Calculated properties

chalcopyrite copper gallium diselenide was studied in r²SCAN, where its axial thermal expansivity (1/a)(da/dT) at 300 K equals 10.8 ×10⁻⁶ K⁻¹, its axial thermal expansivity (1/b)(db/dT) at 300 K equals 10.8 ×10⁻⁶ K⁻¹ and its linear thermal expansion coefficient along the c axis at 300 K equals 7.6 ×10⁻⁶ K⁻¹. In the lab, it shows a linear thermal expansion coefficient of 13.1 10⁻⁶/K (in the basal plane, 295 K) and a linear thermal expansion coefficient of 5.2 10⁻⁶/K (chalcopyrite, along c, 300 to 670 K).